First-principles data

Within r2SCANh, rock-salt RbH (Fm-3m) is found to have an E_f of -0.26 eV/atom. As measured, it has a formation enthalpy of -52.3 kJ/mol (single crystal, 298 K).
Na2Ta4O11 (R-3c) (on the r2SCAN structure) was studied in G0W0 from r2SCAN, where its computed band gap equals 5.41 eV. When it is measured, the band gap is 4.1 eV (powder, UV-vis diffuse reflectance).
Within r2SCAN+D3, L12 Pt3Lu is found to have an E_f of -1.13 eV/atom.
rhombohedral KBO2 (R-3c) was studied in BLYP, where its computed band gap equals 4.03 eV.
Within DFT-PBE, Ga5Gd3O12 garnet is found to have an elastic modulus C33 of 246 GPa, an elastic modulus C44 of 80.0 GPa and an elastic modulus C66 of 80.0 GPa. Experiment gives Ga5Gd3O12 (Ia-3d) a C44 of 90.42 GPa (garnet, single crystal).
rhombohedral FeBiO3 (R3c) was studied in PBE0, where its computed band gap equals 4.30 eV.
CdI2-type MgI2 (P-3m1) was studied in r2SCAN+rVV10, where its cell volume per atom equals 34.3 Å3/atom. When it is measured, the volume is 34.18 Å³/atom (150 K, diffraction).
Within rev-vdW-DF2, rock-salt EuSe (Fm-3m) (remark: the same as without the splitting, since it is a metal in rev-vdW-DF2) is found to have a highest Γ-point phonon frequency including LO-TO splitting of 145 1/cm. In the lab, it shows a zone-centre LO phonon of 189 cm⁻¹ (cubic, 2 K, IR measurement).
Within r2SCAN+D3, C40 VSi2 (P6422) is found to have a V spin moment of 0.16 Bohr magnetons.
Within DFT-PBEsol, cubic spinel Ga2ZnO4 is found to have a highest Γ-point phonon frequency including LO-TO splitting of 683 1/cm.
Within MS2, orthorhombic SnMgSrSe4 (Fdd2) is found to have a lattice constant a of 21.837 Å, a b of 22.079 Å and a lattice parameter c of 13.463 Å. In the lab, it shows a = 21.76, b = 21.858, c = 13.406 Å (293 K, diffraction, on the paper's own axes).
Within DFT-PBE, tetragonal ZnEu2Ge2OS6 (P-421m) is found to have a Eu spin moment of 6.71 Bohr magnetons.
Within PBE+U, rhombohedral VCl3 (R-3) is found to have a V spin moment of 1.77 Bohr magnetons.
Within revTPSS, cotunnite-type PbBr2 (Pnma) is found to have a cell volume per atom of 30.8 Å3/atom. When it is measured, the volume is 30.32 Å³/atom (diffraction).
Within LAK, monoclinic Ca4GdO10B3 (Cm) is found to have a G (polycrystalline average) of 45.1 GPa, an isotropic Young's modulus of 119 GPa, an isotropic Poisson ratio ν of 0.318, an elastic modulus C11 of 175 GPa, an elastic modulus C12 of 69.4 GPa and an elastic modulus C13 of 85.5 GPa.
tetragonal PbLi2GeS4 (I-42m) was studied in r2SCAN0, where its E_f equals -0.99 eV/atom.
Ga5Dy3O12 garnet was studied in DFT-PBE (remark: of the electrons alone, at long wavelengths), where its refr. index equals 2.05 and its linear birefringence equals 0.000.
Within vdW-DF-cx, tetragonal Ru2CeSi2 (I4/mmm) is found to have an elastic modulus C33 of 242 GPa, an elastic modulus C44 of 75.2 GPa and an elastic modulus C66 of 120 GPa. When it is measured, the C33 is 121.5 GPa (tetragonal ThCr2Si2-type, 300 K, elastic constants reported in earlier work).
monoclinic Pb2RbCl5 (P21/c) (at the r2SCAN+rVV10 geometry) was studied in G0W0 and the Bethe-Salpeter equation, for the lowest exciton, which may be dark or indirect (remark: estimated for the indirect exciton, with the direct one at 5.06 eV), where its computed Eg^opt equals 4.91 eV. As measured, it has a band gap of 4.83 eV (monoclinic).
tetragonal BaO2 (I4/mmm) was studied in HSE06+D3 (remark: of the electrons alone, at long wavelengths), where its refr. index equals 1.81 and its linear birefringence equals 0.0758. Experiment gives it a refractive index of 1.775 (at 589 nm, middle principal value).
trigonal Zn2CaN2 (P-3m1) (r2SCAN-optimized structure) was studied in G0W0 from HSE06, where its computed band gap equals 2.24 eV. Measurements on it find a band gap of 1.9 eV (crystalline Zn2CaN2, powder, 300 K, optical absorption).
eitelite Na2MgC2O6 was studied in DFT-HSE06, where its computed band gap equals 6.61 eV.
Within vdW-DF-cx, Cs2HgSn3Se8 (P212121) is found to have an E_f of -0.59 eV/atom.
cubic IrBaO3 (Pm-3m) was studied in BEEF-vdW, where its cell volume per atom equals 13.6 Å3/atom. Experiment gives it a volume of 13.79 Å³/atom (diffraction).
cubic Na (Im-3m) was studied in BLYP, where its G (polycrystalline average) equals 2.34 GPa, its isotropic Young's modulus equals 6.35 GPa, its isotropic Poisson ratio ν equals 0.355, its elastic modulus C11 equals 8.0 GPa, its elastic modulus C12 equals 7.0 GPa and its elastic modulus C13 equals 7.0 GPa. Experimentally, it has a shear modulus of 2.53 GPa, a Young's modulus of 6.8 GPa (bcc, 298 K), a Poisson's ratio of 0.315 (bcc, 90 K), a C11 of 7 GPa (single crystal, 300 K) and a C12 of 6.1 GPa (bcc, single crystal, 298 K).
Within DFT-HSE06, monoclinic Ga3CuK2Se6 (C2/c) (at the r2SCAN+rVV10 geometry) is found to have a computed minimum direct energy gap of 2.41 eV.
Within PBE0, Fe2Ge3 (P-4c2) is found to have a lattice constant a of 5.693 Å and a lattice parameter c of 9.103 Å. In the lab, Fe2Ge3 (P-4c2) shows a = 5.585, c = 8.94 Å.
Within mTASK, monoclinic Cu3Ba2NaS5 (C2/m) (r2SCAN-optimized structure) is found to have a computed band gap of 1.25 eV.
cubic CaF2 (Fm-3m) was studied in DFT-PBE, where its G (polycrystalline average) equals 38.0 GPa, its isotropic Young's modulus equals 98.0 GPa, its isotropic Poisson ratio ν equals 0.290, its elastic modulus C11 equals 154 GPa, its elastic modulus C12 equals 39.5 GPa and its elastic modulus C13 equals 39.5 GPa. Experimentally, CaF2 (Fm-3m) has a shear modulus of 42.7 GPa, a Young's modulus of 96 GPa, a Poisson's ratio of 0.29 (fluorite), a C11 of 165 GPa (293 K) and a C12 of 43.98 GPa (single crystal, 298 K).
Within DFT-r2SCAN, tetragonal ADA (NH6AsO4) (remark: of the electrons alone, at long wavelengths) is found to have a linear birefringence of 0.0873.
Within G0W0 from r2SCAN, plus r2SCAN's shift by spin-orbit coupling, CsYZnSe3 (Cmcm) (on the r2SCAN+rVV10 structure) is found to have a computed minimum direct energy gap of 3.73 eV. When it is measured, the band gap is 2.29 eV ((001) face, optical).
gahnite (Al2ZnO4) (r2SCAN-optimized structure) was studied in G0W0 from PBE, where its computed minimum direct energy gap equals 6.85 eV.